Computed values

Mn$_2$Ta$_2$O$_7$ in Fd$\bar{3}$m, no. 227 by PBEsol (remark: not the ground state) -> atomic volume 12.1 Å3/atom
zincblende ZnTe, under 4 GPa pressure by r2SCAN -> atomic volume 26.4 Å3/atom [experiment: ZnTe (F-43m) at ambient pressure: volume = 28.22 Å³/atom (diffraction)]